When the (110) surface of ZnSe (F-43m) is measured, the ionisation energy is 6.82 eV ((110) face). The (110) surface of sphalerite ZnSe (slab thickness = 14.2 Å) was studied in PBEsol+D3(BJ), where its IP equals 5.71 eV. Within HSE06@PBE, the (010) surface of ordered Ge<sub>0.5</sub>Si<sub>0.5</sub>O<sub>2</sub> (Cmmm, #65) (slab thickness = 9.2 Å) is found to have an IP of 8.87 eV. Within PBEsol+D3(BJ), the (001) surface of B1 CaTe (slab thickness = 18.9 Å) is found to have an IP of 4.62 eV. Within PBEsol, the (100) surface of NaTaO<sub>3</sub> (Cmcm, #63) (slab thickness = 14.4 Å) is found to have an IP of 7.27 eV. In experiments on SiO2 (amorphous), the ionisation energy is 9.4 eV. The (110) surface of stishovite (SiO2) (P42/mnm) (6.0 Å film) was studied in HSE06@PBE, where its IP equals 9.51 eV. Within r2SCAN, the (100) surface of monoclinic Y<sub>2</sub>O<sub>3</sub> (slab thickness = 18.2 Å) is found to have an IP of 5.40 eV. Within LDA, the (010) surface of ordered Sn<sub>0.5</sub>Si<sub>0.5</sub>O<sub>2</sub> (Cmmm, #65) (slab thickness = 13.0 Å) is found to have an IP of 7.80 eV. Within rVV10, a freestanding sheet of ordered W<sub>0.5</sub>Mo<sub>0.5</sub>Te<sub>2</sub> (Cm, #8) (1L) is found to have an IP of 4.92 eV. Within PBEsol, the (111) surface of cubic Ag<sub>2</sub>O (Pn-3m, #224) (slab thickness = 10.9 Å) is found to have an IP of 5.03 eV. The (010) surface of ordered In<sub>0.25</sub>Ga<sub>0.25</sub>Al<sub>0.5</sub>P (Cm, #8) (slab thickness = 6.0 Å) was studied in HSE06@PBE, where its IP equals 5.95 eV. Within PBE, the (001) surface of ordered Hf<sub>0.5</sub>Zr<sub>0.5</sub>O<sub>2</sub> (P-42<sub>1</sub>m, #113) (slab thickness = 12.9 Å) is found to have an IP of 5.66 eV. Within HSE06@PBE, the (11-20) surface of ordered Mg<sub>0.5</sub>Cd<sub>0.5</sub>Se (R3m, #160) (slab thickness = 6.5 Å) is found to have an IP of 6.41 eV. Within revTPSS, the (10-10) surface of Sc<sub>2</sub>GaN<sub>3</sub> (P-3m1, #164) (slab thickness = 8.2 Å) is found to have an IP of 4.19 eV. A freestanding sheet of Cu<sub>2</sub>WS<sub>4</sub> (P-42m, #111) (3L) was studied in vdW-DF-cx, where its IP equals 5.79 eV. The (11-20) surface of ordered In<sub>0.5</sub>Ga<sub>0.5</sub>As<sub>0.5</sub>Sb<sub>0.5</sub> (R3m, #160) (slab thickness = 8.8 Å) was studied in PBEsol+D3(BJ), where its IP equals 4.80 eV. A freestanding sheet of 1T-SnSSe (1L) was studied in HSE06@PBE (remark: doubtful), where its IP equals 6.44 eV. Within PBE+D3(BJ), a freestanding sheet of Sb<sub>2</sub>Se<sub>2</sub>Te (R3m, #160) (3L) (remark: doubtful) is found to have an IP of 4.32 eV. Within LDA, a freestanding sheet of ordered WS<sub>1.5</sub>Se<sub>0.5</sub> (P2/m, #10) (2L) is found to have an IP of 5.13 eV. Within HSE06@PBE, the (100) surface of ordered Sn<sub>0.5</sub>Ge<sub>0.5</sub>O<sub>2</sub> (Cmmm, #65) (slab thickness = 9.7 Å) is found to have an IP of 9.11 eV. When GaSe (phase not stated) is measured, the ionisation energy is 5.4 eV. Within LDA, a freestanding sheet of 3R-GaSe (2L) is found to have an IP of 5.63 eV. Within r2SCAN, a freestanding sheet of BiSbSe<sub>3</sub> (remark: doubtful) is found to have an IP of 5.87 eV. Experiment gives WS2 (R3m) an ionisation energy of 5.74 eV (film, 1 layer). Within HSE06@PBE, a freestanding sheet of WS<sub>2</sub> (P6<sub>3</sub>/mmc, #194) (2L) is found to have an IP of 5.48 eV. Within PBE, the (110) surface of zinc-blende Sn<sub>0.5</sub>Ge<sub>0.5</sub> (slab thickness 10.8 Å, H-passivated) is found to have an IP of 4.47 eV. The (11-20) surface of ordered KCl<sub>0.8</sub>Br<sub>0.2</sub> (R-3m, #166) (slab thickness = 4.6 Å) was studied in PBE, where its IP equals 5.82 eV. The (11-20) surface of rhombohedral CdSnO<sub>3</sub> (slab thickness = 5.5 Å) was studied in PBEsol, where its IP equals 6.72 eV. Within LDA, the (100) surface of rutile GeO<sub>2</sub> (P4<sub>2</sub>/mnm, #136) (slab thickness = 6.6 Å) is found to have an IP of 8.75 eV. A freestanding sheet of IrBr<sub>3</sub> (C2/m, #12) (1L) was studied in r2SCAN+D3(BJ), where its IP equals 6.05 eV. Within HSE06, a freestanding sheet of SnPtS<sub>4</sub> is found to have an IP of 6.73 eV. Experiment gives NaCl (Fm-3m) an ionisation energy of 8.54 eV (photoelectric threshold). Within PBE, the (001) surface of B1 NaCl (slab thickness = 14.0 Å) is found to have an IP of 6.74 eV. The (0001) surface of K<sub>2</sub>O (P-3, #147) (slab thickness = 18.1 Å) was studied in PBE, where its IP equals 1.81 eV. Experiment gives SiC (cubic, F-43m) an ionisation energy of 7 eV (photoemission threshold). Within rev-vdW-DF2, a freestanding sheet of SiC (P-6m2, #187) (3L) is found to have an IP of 5.06 eV. The (0001) surface of corundum-type Ga<sub>2</sub>O<sub>3</sub> (slab thickness = 11.2 Å) was studied in LDA, where its IP equals 7.01 eV.